First-principles data

crystal & space group & case & method & remark & result & experiment \\
\hline
zincblende SiGe & F$\bar{4}$3m, cubic & +2.4% shear strain between [001] and [110] & HSE06 & - & calculated min. direct gap 2.433 eV; E$_{strained}$ − E$_{unstrained}$ 2.967 meV/atom; shear stress component 1.864 GPa & - \\
Na$_{2}$AsPS$_{4}$ & P1, triclinic & +1% uniaxial strain along [001] & HSE06 & - & calculated min. direct gap 2.400 eV & - \\
Cd$_{7}$S$_{3}$Te$_{4}$ & Imm2, orthorhombic & - & HSE06 & - & calculated min. direct gap 1.029 eV & - \\
CuGa3As2Te2 & P-4m2 & - & LDA & doubtful: the gap is so narrow that the bands may be crossed or inverted & calculated min. direct gap 0.041 eV & - \\
Na2CdThTe4 & P2/m & - & HSE06 & - & calculated min. direct gap 1.640 eV & - \\
MgCd$_{2}$HgSe$_{4}$ & I$\bar{4}$2m, tetragonal & - & DD-RSH-CAM & - & calculated min. direct gap 1.950 eV & - \\
In$_{2}$GaAl$_{3}$P$_{6}$ & P31m, trigonal & - & PBEsol & - & calculated min. direct gap 1.600 eV & - \\
InAl$_{3}$Sb$_{4}$ & P3m1, trigonal & - & HSE06 & - & calculated min. direct gap 1.181 eV & - \\
SnSiGe$_{2}$ & P$\bar{4}$m2, tetragonal & - & SCAN & - & calculated min. direct gap 0.226 eV & - \\
Mg$_{2}$Bi$_{3}$As & C2, monoclinic & - & HSE06 & - & calculated min. direct gap 0.707 eV & - \\
CsRbGeBr4 & I4mm & -2% biaxial strain in the (110) plane & r²SCAN+D3(BJ)-ATM & - & calculated min. direct gap 1.227 eV & - \\
Mg$_{2}$ZnCdSe$_{4}$ & Cm, monoclinic & - & HSE06 & - & calculated min. direct gap 2.594 eV & - \\
SnN$_{3}$Cl & P2$_{1}$/m, monoclinic & - & WC & - & calculated min. direct gap 2.254 eV & - \\
InGaPAs & P3m1, trigonal & +0.8% biaxial strain in the (10-10) plane & HSE06 & - & calculated min. direct gap 0.702 eV; E$_{strained}$ − E$_{unstrained}$ 1.404 meV/atom; average in-plane normal stress (+ tensile, − compressive) 1.146 GPa & - \\
InGa$_{3}$Al$_{2}$P$_{6}$ & P3m1, trigonal & - & r²SCAN+D4 & - & calculated min. direct gap 1.452 eV & - \\
CuSiSbS & R3m, rhombohedral & - & TASK & - & calculated min. direct gap 1.583 eV & - \\
Rb$_{2}$HgSe$_{2}$ & I4/mmm, tetragonal & - & evGW@r²SCAN & - & calculated min. direct gap 4.096 eV & - \\
CsRbHgTe & F$\bar{4}$3m, cubic & - & B3LYP & - & calculated min. direct gap 2.996 eV; median optical transition energy 4.112 eV & - \\
K2NiF4-type rubidium tetrafluorozincate & - & - & HSE06 & - & calculated min. direct gap 7.805 eV & - \\
Ag$_{2}$Au$_{2}$SnPbO$_{4}$ & C2, monoclinic & - & HSE06 & - & calculated min. direct gap 1.813 eV & - \\
In$_{2}$Ga$_{2}$AlAs$_{5}$ & Imm2, orthorhombic & - & GW (G0W0@HSE06) & - & calculated min. direct gap 1.355 eV & - \\
Mg$_{5}$S$_{3}$Se$_{2}$ & Cm, monoclinic & -1.2% biaxial strain in the (001) plane & PBEsol & - & calculated min. direct gap 2.741 eV & - \\
lanthanum aluminate & P6$_{3}$/mmc, hexagonal & - & r2SCAN & - & calculated min. direct gap 4.019 eV & LaAlO3 (R-3c): band gap 5.6 eV (single crystal, optical measurement) \\
Ba$_{4}$AsTe$_{2}$I & I4/mmm, tetragonal & on the lattice of Ba4SbTe2I & PBE0+SOC & - & calculated min. direct gap 2.126 eV & - \\
YScInN$_{3}$ & P3m1, trigonal & -1.5% biaxial strain in the (10-10) plane & DD-RSH-CAM & - & calculated min. direct gap 3.186 eV & - \\
Rb2HfIBr5 & I4mm & - & AM05 & - & calculated min. direct gap 2.688 eV & - \\
LaY3Pd4O10 & Pm & +2.4% biaxial strain in the (001) plane, other dimensions held & PBE0 & - & calculated min. direct gap 3.580 eV & - \\
ZnO & R3m & +3% uniaxial strain along [0001] & PBEsol+D3(BJ) & - & calculated min. direct gap 0.829 eV & unstrained ZnO (wurtzite, P63mc): band gap 3.2 eV \\
ilmenite-type magnesium metagermanate & - & - & optPBE-vdW & - & calculated min. direct gap 3.817 eV & MgGeO3 (Pbca): optical gap 5.68 eV (polycrystal, 295 K, diffuse reflectance) \\
HfSnS$_{2}$Se$_{2}$ & Cm, monoclinic & - & GAM & doubtful: the gap is so narrow that the bands may be crossed or inverted & calculated min. direct gap 0.542 eV & - \\
Mg$_{3}$Zn$_{2}$Se$_{5}$ & R$\bar{3}$m, rhombohedral & - & HSE06 & - & calculated min. direct gap 1.926 eV & - \\
MgSn3O4 & Amm2 & - & HSE06 & - & calculated min. direct gap 2.940 eV; harmonic average of the effective mass of holes over crystal directions 0.730 mₑ & - \\